Simulation summary

Task: estimate the SevenNet-l3i5 (machine-learned potential) result for Fe2AlB2 MAB phase.
Answer: atomic volume 9.2 Å^3/atom
When Fe2AlB2 (Cmmm) is measured, the volume is 9.28 Å³/atom (diffraction).